Calculated properties

Within r2SCAN, Fe<sub>4</sub>Ni<sub>5</sub>Pt<sub>3</sub> (P-1) is found to have a volume of 12.4 Å³ per atom.

Sr<sub>3</sub>Ir<sub>4</sub>Ge<sub>4</sub> (I-43m) was studied in r2SCAN, where its volume equals 20.8 Å³ per atom.

Within r2SCAN, ScRhAgIn (F-43m) is found to have a volume of 17.7 Å³ per atom.

Within r2SCAN, Pt<sub>12</sub>Ga<sub>3</sub>Sn (P4/mmm) is found to have a volume of 15.3 Å³ per atom.

Sc<sub>8</sub>Ru<sub>2</sub>Ag (Imm2) was studied in r2SCAN, where its volume equals 20.8 Å³ per atom.

Within r2SCAN, Mg<sub>2</sub>InAl (R-3m) is found to have a volume of 21.4 Å³ per atom.

Within r2SCAN, Ca<sub>2</sub>PdGe (Amm2) is found to have a volume of 25.1 Å³ per atom.

Ba<sub>2</sub>PdPt<sub>4</sub>Ga<sub>3</sub> (P-4m2) was studied in r2SCAN, where its volume equals 20.9 Å³ per atom.

Within r2SCAN, CaAg<sub>3</sub>O<sub>4</sub> (Pm-3n) is found to have a volume of 13.4 Å³ per atom.

Within r2SCAN, Na<sub>3</sub>NpZr<sub>2</sub>S<sub>6</sub> (C2/m) is found to have a volume of 21.1 Å³ per atom.

LaMgPdGa<sub>2</sub> (Imm2) was studied in r2SCAN, where its volume equals 20.9 Å³ per atom.

Within r2SCAN, MgP<sub>2</sub> (Pna2<sub>1</sub>) is found to have a volume of 23.1 Å³ per atom.

Within r2SCAN, La<sub>2</sub>IrPt<sub>3</sub>Sn<sub>4</sub> (P-4m2) is found to have a volume of 22.5 Å³ per atom.

Cr<sub>3</sub>Mn<sub>5</sub> (Cmmm) was studied in r2SCAN, where its volume equals 14.4 Å³ per atom.

Within r2SCAN, LiSr<sub>2</sub>(CN<sub>2</sub>)I<sub>3</sub> (Fd-3m) is found to have a volume of 25.0 Å³ per atom. In the lab, LiSr2(CN2)I3 (Fd-3m) shows a volume of 24.54 Å³/atom (293 K, diffraction).

Within r2SCAN+rVV10, Bi<sub>3</sub>OBr<sub>7</sub> (P3m1) is found to have a volume of 32.0 Å³ per atom.

Within r2SCAN, NiPt<sub>2</sub>Cu<sub>4</sub> (P1) is found to have a volume of 12.6 Å³ per atom.

BaPtN (P42/mmc) was studied in r2SCAN, where its volume equals 21.0 Å³ per atom.

Within r2SCAN, La<sub>2</sub>Ni<sub>2</sub>Ge<sub>3</sub> (Cmcm) is found to have a volume of 19.7 Å³ per atom.

LiCa<sub>2</sub>NpSe<sub>4</sub> (P2/m) was studied in r2SCAN+rVV10, where its volume equals 25.2 Å³ per atom.

Within r2SCAN, ScPdAs (P2<sub>1</sub>/m) is found to have a volume of 17.1 Å³ per atom.

Within r2SCAN, Yb<sub>2</sub>Ni<sub>12</sub>P<sub>7</sub> (P-6) is found to have a volume of 12.1 Å³ per atom. In experiments on it, the volume is 12.36 Å³/atom (diffraction).

Within r2SCAN, Ag<sub>2</sub>Au<sub>5</sub>Sb (Cmmm) is found to have a volume of 18.4 Å³ per atom.

CaMn<sub>2</sub>O<sub>4</sub> (Fddd) was studied in r2SCAN+U, where its volume equals 11.8 Å³ per atom. In experiments on CaMn2O4 (Pbcm), the volume is 10.91 Å³/atom (300 K, diffraction).

Within r2SCAN+rVV10, C<sub>2</sub>H<sub>12</sub>Cl<sub>4</sub>N<sub>6</sub>Zn (P-1) is found to have a volume of 11.6 Å³ per atom. As measured, it has a volume of 12.65 Å³/atom (295 K, diffraction).

Mg<sub>2</sub>Ga<sub>4</sub>Sn (P-1) was studied in r2SCAN, where its volume equals 20.5 Å³ per atom.

Within r2SCAN, La<sub>4</sub>Ni<sub>2</sub>N (C2/m) is found to have a volume of 23.5 Å³ per atom.

ScCu2AgGa2 (P-3m1) was studied in r2SCAN, where its volume equals 15.5 Å³ per atom.

Within r2SCAN+rVV10, C<sub>28</sub>H<sub>20</sub>Cl<sub>6</sub>N<sub>4</sub> (P-1) is found to have a volume of 11.2 Å³ per atom.

Na<sub>3</sub>LiNp<sub>2</sub>Te<sub>6</sub> (C2/m) was studied in r2SCAN+rVV10, where its volume equals 31.0 Å³ per atom.

Within r2SCAN, Pd<sub>2</sub>Au<sub>3</sub>In<sub>2</sub> (C2/m) is found to have a volume of 17.6 Å³ per atom.

Sc<sub>2</sub>TiNi<sub>4</sub>Ge<sub>4</sub> (Immm) was studied in r2SCAN, where its volume equals 14.5 Å³ per atom.